Calculated properties

Calculations on Au substituting for Rh in Cr2Rh (Fd-3m) (1 in 8) with r2SCAN yield an a of 6.650 angstrom, an average bond length at the dopant site (16 nearest neighbors) of 2.806 angstrom and a relative change in volume per atom of 1.058 %.
With r2SCAN+rVV10, we obtain for Si replacing Al (Si_Al) in Al1 Ni4 (C2/m, no. 12) (1 in every 6 substituted) a substitutional energy of -0.13 eV.
Calculations on As substituting for Ge in MgAu6Ge (P4/mmm) (1 in 4) with PBEsol yield a substitutional energy of 0.12 eV.
With HSE12s, we obtain for Ag1 Al3 Ti2 (P3m1, no. 156) a D(E) averaged from about 0.4 eV below to about 0.4 eV above EF of 0.478 states/eV per atom.
With vdW-DF2, we obtain for Mg replacing Pb (Mg_Pb) in rocksalt PbS (1 in every 16 substituted) a substitutional energy of -1.17 eV.
With PBEsol+U, we obtain for Cu1 Ir1 Mg2 O6 (R3, no. 146) a D(E) averaged from about 0.4 eV below to about 0.4 eV above EF of 0.582 states/eV per atom.
Calculations on Cl6 K2 S1 (C2/m, no. 12) with PBEsol yield a θD from elastic constants of 218.2 K.
Calculations on an atomically thin sheet of In1 Sb1 Se3 (Cmc2₁, no. 36) (thickness of 2 layers) with HSE06+D3 yield a mean NN distance of 2.708 angstrom, a vertical distance between the top and bottom atoms of 16.88 angstrom and a mean interlayer d-spacing of 9.995 angstrom.
Calculations on zincblende ZnTe with HSE06 yield a theoretical VBM–CBM gap of 2.24 eV. Measurements on ZnTe (F-43m) find a band gap of 2.26 eV (cubic, 300 K).
Calculations on Sb replacing Si (Sb_Si) in ordered SiS₀.₅Se₁.₅ (Cm, no. 8) (dopant: Sb, 25%) with PBEsol+D3(BJ) yield a total magnetic moment per cell of 0.963 Bohr magnetons and a maximum site-projected spin moment of 0.199 Bohr magnetons.
With GAM, we obtain for Ag1 Ga1 Sc1 (P6₃/mmc, no. 194) a D(E) averaged from about 0.2 eV below to about 0.2 eV above EF of 0.783 states/eV per atom.
Calculations on monoclinic HfO₂ (P2₁/c, no. 14) with SevenNet-l3i5 (machine-learned potential) yield a heat of formation of -3.56 eV per atom. Experimentally, it has a formation enthalpy of -1140 kJ/mol (monoclinic, 298 K).
Calculations on the (001) surface of SrMg4Ag2 (P42/mnm) (9.1 Å film) with PBEsol yield a D(E) averaged from about 0.2 eV below to about 0.2 eV above EF of 0.372 states/eV per atom.
Calculations on a neutral vacancy on the Cs sublattice (V_Cs) in Cs2 F6 Ir1 (Fm3̄m, no. 225) (36-atom supercell, referenced to the pure elements) with r2SCAN (remark: doubtful: the reference from which the result counts may be unsound) yield an E_form of 4.40 eV.
Calculations on the (110) surface of PtAu5Ag4 (P4/mmm) (8.1 Å film) with r2SCAN yield a surface energy per unit area of 1.16 J m⁻².
Calculations on P replacing O (P_O) (site 3 of 3) in calciotantite (CaTa₄O₁₁) (1 in every 22 substituted) with PBEsol (remark: doubtful) yield a theoretical largest gap near EF of 1.133 eV. In experiments on undoped CaTa4O11 (P6322), the band gap is 4.5 eV (optical transmission).